Calculated properties

Compound, Space group, System, Method, Result, experiment
ordered Hf0.5Zr0.5, P-6m2, -, DFT (PBE), ρ 9.742 g/cm³; average nearest-neighbor distance 3.166 Å; cell length a 3.218 Å; unit-cell parameter c 5.127 Å; closest interatomic contact involving zirconium 3.166 Å, -
Ni2AuSn intermetallic, Pm-3m, -, DFT (PBE), ρ 11.98 g/cm³; average nearest-neighbor distance 2.652 Å; cell length a 6.215 Å, -
CeNi5, P6/mmm, "at 12 GPa, started as Imm2", DFT (PBEsol), ρ 9.702 g/cm³; average nearest-neighbor distance 2.418 Å; closest interatomic contact involving nickel 2.354 Å, "CeNi5 (CaCu5 type, P6/mmm) at ambient pressure: density 8.75 g/cm³ (X-ray density from lattice constants)"
Ga3AlN4, P-43m, +2% biaxial strain in the (001) plane, DFT (PBEsol), ρ 5.355 g/cm³; average nearest-neighbor distance 1.926 Å; shortest Ga–X distance (X in the first shell) 1.958 Å; distance from gallium to the furthest atom in its first coordination sphere 1.959 Å; strain perpendicular to the (001) plane -2.252 %, -
awaruite (Ni3Fe), -, -, DFT (PBEsol), ρ 9.086 g/cm³; average nearest-neighbor distance 2.465 Å; cell length a 3.487 Å; average Fe-site bond length (12 nearest neighbors) 2.465 Å, a = 3.54 Å (L1_2)
ordered Si0.5Sn0.5ZrO4, Amm2, -, DFT (PBEsol), ρ 5.847 g/cm³; average nearest-neighbor distance 1.915 Å; cell length a 3.590 Å; b-axis lattice constant 6.695 Å; unit-cell parameter c 10.81 Å; average Si-site bond length (4 nearest neighbors) 1.827 Å, -
HfZr2TiSe8, P-42m, -, DFT (PBEsol), ρ 6.368 g/cm³; average nearest-neighbor distance 2.574 Å; cell length a 6.513 Å; unit-cell parameter c 6.397 Å; average distance from the Se site to its first coordination shell 2.635 Å, -
InGaSe2, P4/mmm, -, DFT (PBEsol), ρ 6.323 g/cm³; average nearest-neighbor distance 2.799 Å; cell length a 4.009 Å; unit-cell parameter c 5.598 Å; average Se-site bond length (6 nearest neighbors) 2.823 Å, -
Ge2Au2Te5, P-3m1, "P-3m1 site ordering, fraction of unlike pairs = 0%", rVV10, ρ 7.934 g/cm³; average nearest-neighbor distance 2.919 Å; cell length a 4.231 Å; unit-cell parameter c 31.79 Å, -
LiAuMoCl6, R3, -, rev-vdW-DF2, ρ 4.219 g/cm³; average nearest-neighbor distance 2.409 Å; cell length a 6.363 Å; unit-cell parameter c 17.26 Å; average Mo-site bond length (6 nearest neighbors) 2.395 Å, -
pyrochlore Y2Hf2O7, -, uniaxially strained by +2% along [001], DFT (r2SCAN), ρ 7.484 g/cm³; average nearest-neighbor distance 2.118 Å; shortest O–X distance (X in the first shell) 2.060 Å; distance from oxygen to the furthest atom in its first coordination sphere 2.267 Å; mean ε_trans -0.484 %, -
AuInH4, Cmmm, -, PBE+D3(BJ), ρ 7.457 g/cm³; average nearest-neighbor distance 1.712 Å; cell length a 5.566 Å; b-axis lattice constant 6.558 Å; unit-cell parameter c 3.853 Å; average In-site bond length (2 nearest neighbors) 1.765 Å, -
CaHgF2I2, R-3m, -, DFT (PBE), ρ 4.002 g/cm³; average nearest-neighbor distance 2.352 Å; cell length a 5.991 Å; unit-cell parameter c 21.32 Å; average Hg-site bond length (2 nearest neighbors) 2.623 Å, -
calcium zinc oxide (CaZnO2), P-4m2, -, DFT (PBEsol), ρ 4.421 g/cm³; average nearest-neighbor distance 2.061 Å; cell length a 3.819 Å; unit-cell parameter c 3.539 Å; average Ca-site bond length (4 nearest neighbors) 2.243 Å, -
BiScO3, P4mm, -, DFT (PBEsol), ρ 7.038 g/cm³; average nearest-neighbor distance 2.057 Å; cell length a 3.802 Å; unit-cell parameter c 4.928 Å; average Sc-site bond length (6 nearest neighbors) 2.190 Å, -
FeB-type HfSi, -, -, DFT (PBE), ρ 10.00 g/cm³; average nearest-neighbor distance 2.590 Å; cell length a 6.898 Å; b-axis lattice constant 3.792 Å; unit-cell parameter c 5.245 Å; average Hf-site bond length (7 nearest neighbors) 2.758 Å, "density 10.27 g/cm³ (FeB type), a = 6.889, b = 3.772, c = 5.223 Å (diffraction, on the paper's own axes)"